Lattice constant c, by material and method

SmAu2Si2 (I4/mmm)
- lab: 10.17 Å (ThCr2Si2 type, X-ray powder diffraction)
- calculated, DFT (PBEsol): 10.11 Å

Sm2CoGa8 (P4/mmm)
- lab: 11.14 Å (Ho2CoGa8 type)
- calculated, DFT (PBE): 11.28 Å

hexagonal MnTe
- lab: 6.73 Å (NiAs type)
- lab: 6.672 Å (α, NiAs type, 175 K)
- lab: 6.76 Å (B8_1)
- calculated, DFT (PBE): 6.446 Å

glaserite-type K3YV2O8
- lab: 7.63 Å (293 K, diffraction)
- calculated, r2SCAN meta-GGA: 7.526 Å
- calculated, PBE+U: 7.689 Å
- calculated, HSE06 hybrid DFT: 7.598 Å

Cs2TaCl6 (I4/mmm)
- lab: 10.16 Å (tetragonal, 4 K, powder XRD refinement)
- calculated, DFT (PBE): 10.62 Å

K4Zr5O12 (P-3m1)
- lab: 10.437 Å (diffraction)
- calculated, r2SCAN meta-GGA: 10.46 Å

DyCu2Si2 (I4/mmm)
- lab: 9.962 Å (ThCr2Si2 type, powder, 300 K, X-ray diffraction)
- calculated, DFT (PBEsol): 9.934 Å

BaAg2SiSe4 (I-42m)
- lab: 8.233 Å (tetragonal)
- calculated, r2SCAN meta-GGA: 8.358 Å
- calculated, HSE06 hybrid DFT: 8.417 Å